Calculations on Mn substituting for Pb in alpha-PbO (space group P4/nmm) (1 in 16) with LC-ωPBE (remark: doubtful: the run may have ended in a false, metastable or unconverged electronic or spin state) yield a calculated largest E_g near the Fermi energy of 5.347 eV, a calculated occupied-unoccupied gap of 5.347 eV, a net spin magnetization integrated over the cell of 3 μ_B and a maximum local spin moment of 2.719 μ_B. In the lab, undoped PbO (tetragonal alpha-PbO, P4/nmm) shows a band gap of 1.9 eV (optical measurement).

Calculations on a neutral vacancy on the Sr sublattice (VSr) in SrAg2S2 (space group I41/amd, tetragonal) (30-atom host supercell) with DD-r2SCANH yield a calculated largest E_g near the Fermi energy of 2.696 eV.

With HSE06+D3(BJ), we obtain for a Br-for-I substitution (BrI) in iodine chloride (ICl) (space group Cmcm, orthorhombic) (1/16 substitution) a calculated largest E_g near the Fermi energy of 2.566 eV and a calculated occupied-unoccupied gap of 2.566 eV.

Calculations on Tl4ZrS4 (space group C2/m, monoclinic) with HSE06 yield a calculated largest E_g near the Fermi energy of 1.792 eV and a calculated occupied-unoccupied gap of 1.792 eV.

Calculations on a neutral In vacancy (site 1 of 4) in In4Ga3AlAs8 (space group Pm) (32-atom cell) with r2SCAN+D3(BJ)-ATM yield a calculated largest E_g near the Fermi energy of 0.296 eV and a calculated occupied-unoccupied gap of 0.000 eV.

With HSE12s, we obtain for neutral La on the Rb site (LaRb) (site 2 of 2) in Rb3LaCl6 (space group R-3, rhombohedral) (30-atom host supercell) a calculated largest E_g near the Fermi energy of 5.833 eV and a calculated occupied-unoccupied gap of 0.781 eV.

Calculations on neutral Sb on the Sc site (SbSc) in Sc2CrSbO8 (space group Cmmm, orthorhombic) (24-atom host supercell) with r2SCAN (remark: doubtful) yield a calculated largest E_g near the Fermi energy of 0.856 eV.

With HSE06, we obtain for AlB6N7 (space group C2, monoclinic) a calculated largest E_g near the Fermi energy of 5.298 eV and a calculated occupied-unoccupied gap of 5.298 eV.

With r2SCAN0, we obtain for ordered Hg0.75Zn0.25S (space group P-43m, cubic) a calculated largest E_g near the Fermi energy of 1.844 eV and a calculated occupied-unoccupied gap of 1.844 eV.

Calculations on K2AlH5 (space group P4/mmm, tetragonal) with DD-PBE0 yield a calculated largest E_g near the Fermi energy of 4.757 eV and a calculated occupied-unoccupied gap of 4.757 eV.

Calculations on zinc metasilicate (ZnSiO3) (space group Ibam, orthorhombic) with mTASK yield a calculated largest E_g near the Fermi energy of 6.185 eV and a calculated occupied-unoccupied gap of 6.185 eV.

With HISS, we obtain for a neutral Cl vacancy in Cs2RhF4Cl2 (space group I4/mmm) (36-atom cell) (remark: doubtful) a calculated largest E_g near the Fermi energy of 1.853 eV.

Calculations on Se substituting for O (site 1 of 3) in thortveitite-type Ca2As2O7 (space group C2/m) (1 in 21) with PBEsol (remark: doubtful: the cell's symmetry or starting geometry may have kept it from a lower structure) yield a calculated largest E_g near the Fermi energy of 1.808 eV and a calculated occupied-unoccupied gap of 1.808 eV.

Calculations on ordered Cd0.4Zn0.6S (space group C2, monoclinic) with BEEF-vdW yield a calculated largest E_g near the Fermi energy of 1.732 eV and a calculated occupied-unoccupied gap of 1.732 eV.

With HSE06, we obtain for an Y-for-Ti substitution (YTi) in antiferrodistortive strontium titanium oxide (1/8 substitution) a calculated largest E_g near the Fermi energy of 3.134 eV, a calculated occupied-unoccupied gap of 0.000 eV and a maximum local spin moment of 0.093 μ_B. In experiments on undoped SrTiO3 (perovskite, I4/mcm), the band gap is 3.26 eV (single crystal, 3 K, optical absorption).

Calculations on neutral B on the P site (BP) in B2NP (space group P-4m2, tetragonal) (64-atom host supercell) with HSE06 (remark: doubtful: the k-points may have missed a band edge, or a crossing of bands) yield a calculated largest E_g near the Fermi energy of 0.711 eV and a calculated occupied-unoccupied gap of 0.711 eV.